Benchmark for EuAgBi (P63/mmc)

Lattice constant a: calculated: PBEsol 4.861 Å | lab: 4.877 Å (diffraction)
Lattice constant c: calculated: PBEsol 7.768 Å | lab: 8.139 Å (diffraction)
Volume: calculated: PET-OMat-S (machine-learned potential) 29.11 Å³/atom; r2SCAN+rVV10 27.75 Å³/atom; r2SCAN 28.63 Å³/atom; PBEsol 26.5 Å³/atom | lab: 27.94 Å³/atom (diffraction)